DFT results

[PBE] Co₂PBr (R3m): net magnetic moment μ = 0.44 μ_B/atom
[r2SCAN] MoNbTa₂P₄ (P3m1), (0001) plane strained biaxially by +3%: atomic volume = 16.1 Å³ per atom
[PET-OMat-S (machine-learned potential)] TlGaAl2Sb4 (P-4m2): lowest Γ-point phonon frequency excluding acoustic modes (imaginary reported as negative) = 31.52 cm⁻¹
[LDA] Ge3Si3N8 (R3), on the lattice of Zr3Si3N8: calculated VBM–CBM gap = 0.52 eV
[HSE06@PBE] PbFCl-type SrFCl: calculated Eg (direct) = 7.335 eV
[LDA] CuGaSeTe (P4/mmm): density of states within about 0.2 eV of the Fermi energy = 0.453 states/eV per atom, average Fermi velocity = 7.103 10⁵ m/s
[r2SCAN+D3(BJ)] GaIn₃TeSe₃ (Pm): CBM effective mass = 0.12 m₀
[EAM (force field)] Al₂MoTi (Pmmm): bulk modulus B0 = 70 GPa
[PBEsol] Zn₂Ta (P6₃/mmc) (remark: doubtful): density of states within about 0.4 eV of the Fermi energy = 0.506 states/eV per atom
[PBE] lithium yttrium fluoride (R3̄m) (remark: without LO-TO splitting): highest optical phonon frequency at Γ = 451 cm⁻¹; vs observed: LiYF4 (I41/a): highest zone-centre phonon = 447 cm⁻¹ (Raman)
[PBE] antifluorite disodium selenide, -2% [001] uniaxial strain (remark: without LO-TO splitting): highest optical phonon frequency at Γ = 187 cm⁻¹
[PBEsol] Au₂Rb₂I₃Cl₃ (Fmm2) (remark: doubtful: it includes the strain energy of another functional's geometry): formation energy from the elements = -0.93 eV/atom
[RPBE] Mo₂CrTi₃N₆ (P6̄), (0001) plane strained biaxially by +1.5%: density of states within about 0.4 eV of the Fermi energy = 0.303 states/eV per atom, spin polarization around the Fermi energy = 33.44 %, highest spin moment of any atom = 0.887 Bohr magnetons
[PBE] Al₂CoIr (P4/mmm), +2.4% [100] uniaxial strain, lateral dimensions fixed: net magnetic moment μ = 0.07 μ_B/atom
[PBEsol] zirconium orthogermanate (P4/nbm): shear modulus (VRH average) = 77.83 GPa, isotropic Young's modulus in the Voigt–Reuss–Hill (VRH) scheme = 210.1 GPa, Poisson's ratio (Voigt–Reuss–Hill average) = 0.350, polycrystalline longitudinal sound velocity = 7.409 km/s, polycrystalline transverse sound velocity = 3.559 km/s
[GFN1-xTB (tight binding)] TiS2 (P-3m1), -2.4% biaxial strain in the (0001) plane (remark: doubtful: it relaxed to a cell whose proportions differ from the given one's by over 8%): atomic volume = 16.7 Å³ per atom; vs observed: unstrained TiS2 (P-3m1): volume = 19.14 Å³/atom (diffraction)
[MACE-MPA-0 (machine-learned potential)] Ti₂Zr₂CN₃ (R3̄m): C44 = 165.3 GPa, Poisson's ratio (Voigt–Reuss–Hill average) = 0.254, polycrystalline longitudinal sound velocity = 8.596 km/s, polycrystalline transverse sound velocity = 4.940 km/s, elastic Debye temperature θD = 733.1 K
[PBE] coloradoite (mercury(II) telluride), +1.6% [110] uniaxial strain, lateral dimensions fixed: lowest Γ-point phonon frequency excluding acoustic modes (imaginary reported as negative) = 91.48 cm⁻¹
[vdW-DF] Ni₃ZnO₄ (R3̄m), under biaxial strain of +2% in the (0001) plane, other dimensions fixed: net magnetic moment μ = 0.00 μ_B/atom
[HSE06] ZrSSe, free-standing 2D crystal (remark: doubtful): ionisation energy = 6.21 eV
[PBE] MgHgPtGd (F4̄3m), at a pressure of 3 GPa: unit cell dimension a = 6.920 Å, crystal density = 11.57 g/cm3, average nearest-neighbor distance = 2.997 Å, shortest Gd nearest-neighbour distance = 2.997 Å, maximum first-shell Gd–neighbour separation r_max = 2.997 Å, volume strain εV = -3.375 %
[PBE+U] AlB2-type holmium diboride, (0001) plane strained biaxially by -2%: average Fermi velocity = 5.712 10⁵ m/s, highest spin moment of any atom = 3.998 Bohr magnetons, ΔE vs. the undeformed cell = 12.31 meV atom⁻¹, average in-plane stress (tensile positive) = -8.075 GPa
[PBEsol] Fe3NiB4 (Pmn21), +1.5% biaxial strain in the (100) plane: unit cell dimension a = 2.902 Å, b = 10.77 Å, length of lattice vector c = 4.008 Å, crystal density = 7.144 g/cm3, average nearest-neighbor distance = 1.944 Å, shortest B nearest-neighbour distance = 1.777 Å
[PBE] SnSiO₄ (P2), (001) plane strained biaxially by +1%: maximum first-shell Si–neighbour separation r_max = 1.653 Å, strain along the (001) plane normal = -0.501 %